Simulation summary

[TM] BaSnAs (space group P21/m) (remark: doubtful: it includes the strain energy of another functional's geometry): enthalpy of formation = -0.7 eV per atom
[PET-OMat-S (machine-learned potential)] Pb2CdSn2S5 (space group R-3m): compression modulus = 55 GPa
[r2SCAN+D3(BJ)] AlBiSiS (space group P3m1) (remark: doubtful): directionally averaged hole effective mass (harmonic mean) = 0.171 mₑ
[r2SCAN] Al8P7As (space group Fmm2): compression modulus = 89 GPa
[HSE06] Be5Fe (space group F-43m), +3% uniaxial strain along [001], other dimensions held: calculated bandgap = 0.0 eV
[PBEsol] scheelite-type calcium tungstate, +3% biaxial strain in the (100) plane: strain energy E_s = 7.350 meV per atom, ⟨σ_∥⟩ (tension positive) = 3.341 GPa
[HISS] VCoGe2 (space group P4/nmm): calculated bandgap = 0.0 eV
[SCAN] Lu2ScNbO7 (space group Cm) (remark: doubtful): directionally averaged hole effective mass (harmonic mean) = 1.848 mₑ
[RPA@r2SCAN] Ca2ZnWO6 (space group R3) (remark: doubtful: it includes the strain energy of another functional's geometry): enthalpy of formation = -2.7 eV per atom
[HSE06] SnInBiTe4, sheet: calculated lowest direct bandgap = 1.053 eV
[PBEsol] V8Ir (space group I4/mmm): density of states within about 0.2 eV of the Fermi energy = 1.083 states/eV per atom
[r2SCAN] TiIrCu4 (space group F-43m): density of states within about 0.2 eV of the Fermi energy = 0.772 states/eV per atom
[r2SCAN] Li2SrSnSe4 (space group I-42m): cell volume per atom = 26 Å3/atom
[HSEsol] NbRh (space group Pmma): cell volume per atom = 15 Å3/atom; vs experiment: NbRh (P4/mmm): volume = 15.38 Å³/atom (diffraction)
[optB88-vdW] SnSiP2 (space group I-42d), on the lattice of ZnSiP2: density of states within about 0.2 eV of the Fermi energy = 0.534 states/eV per atom
[PBEsol] V4CrSi3 (space group I4/mcm): density of states within about 0.4 eV of the Fermi energy = 0.781 states/eV per atom